crystal, space group, system, theory, remark, result, lab value
Li2AlH5, "P4/mmm, #123", -, hybrid DFT (HSE06), -, theoretical minimum vertical band gap 3.123 eV; hole eff. mass (directional harmonic avg.) 0.759 m_e, -
HfGeN2O, "Cc, #9", -1% equibiaxial strain in (001), evGW0@PBEsol, -, theoretical energy gap 5.04 eV, -
KBiZr2O6, R3, -, hybrid DFT (HSE06), -, formation energy per atom -2.73 eV/atom, -
In2AlPAs2, "P3m1, #156", under 1.5 GPa pressure, MS1, -, average volume per atom 25.3 A^3/atom, -
Ni4In2SnSb, "Pm, #6", -, hybrid DFT (HSE06), -, theoretical energy gap 0.00 eV, -
ZrPt2Se6, C2/m, -, HSE06+D3(BJ), -, theoretical energy gap 0.94 eV, -
Cr2Ru, Fd-3m, at 1.5 GPa, DFT (r2SCAN), -, lattice constant a 6.595 angstrom; crystallographic density Dx 9.495 g/cc; mean distance to the closest neighbouring atom 2.466 angstrom; shortest Ru–X distance (X in the first shell) 2.734 angstrom; maximum distance from Ru to its first-shell neighbors 2.856 angstrom; relative volume change -0.505 %, -
YLu2TaO7, "Cmcm, #63", -, PBE0, -, theoretical minimum vertical band gap 5.801 eV, -
ZnCd3Ta2Pd18, "I4mm, #107", -, DFT (r2SCAN), -, theoretical energy gap 0.00 eV, -
Sc2BiS, "R-3m, #166", -, BLYP, doubtful: it includes the strain energy of another functional's geometry, formation energy per atom -1.17 eV/atom, -
Cs2LiYI6, Fm-3m, -, MS-PBEl, -, average volume per atom 46.4 A^3/atom, -
Ti3Co5, "P4/mmm, #123", -, PET-OMat-S (machine-learned potential), -, average volume per atom 12.6 A^3/atom, -
MgZrTe2, "P63/mmc, #194", under 0.5 GPa pressure, DFT-LDA, doubtful: the gap is so narrow that the bands may be inverted, hole eff. mass (directional harmonic avg.) 0.947 m_e, -
Zn7S3Se4, "Imm2, #44", -0.5% equibiaxial strain in (001), DFT (r2SCAN), -, maximum distance from Se to its first-shell neighbors 2.445 angstrom; strain perpendicular to the (001) plane 0.578 %, -
MoS2, "P-6m2, #187", -, evGW@r2SCAN, -, theoretical minimum vertical band gap 2.381 eV; median energy of optical excitations 4.984 eV, -
Ti2Ni3Cu3, "R32, #155", -, EAM (force field), -, wavenumber of the lowest-lying optical phonon at the Brillouin zone centre (negative if imaginary) 56.54 1/cm, -
LiMgPdSn-type CrFeCoGe, -, -0.8% equibiaxial strain in (001), DFT (PBEsol), -, magnetic moment per atom 0.75 μB/atom, "unstrained CrFeCoGe (F-43m): saturation moment per atom = 0.75 μB (polycrystal, 5 K, M(H) in a PPMS)"
HfZrNiCo, "F-43m, #216", lattice parameters set to HfZrRuCo values, DFT (r2SCAN), -, mean distance to the closest neighbouring atom 2.792 angstrom; avg. NN distance at the Ni site (8 neighbors) 2.792 angstrom, -
Cd3Sn2S3Te2, R3m, -, BEEF-vdW, -, theoretical energy gap 0.00 eV, -
MgAuAg, "I4mm, #107", -, DFT (r2SCAN), -, average volume per atom 17.6 A^3/atom, -
TaRu5Si4, "P4/mmm, #123", -, hybrid DFT (HSE06), -, average volume per atom 12.8 A^3/atom, -
Zr3TiO8, "I-42m, #121", +1.6% biaxial (001) strain at constant perpendicular cell length, mBJ, -, theoretical energy gap 4.30 eV, -
PbMg2SeTe2, "P3m1, #156", under 2 GPa pressure, DFT (r2SCAN), -, average volume per atom 33.3 A^3/atom, -
NbMoSe4, "R3m, #160", under 1.5 GPa pressure, rev-vdW-DF2, -, average volume per atom 20.3 A^3/atom, -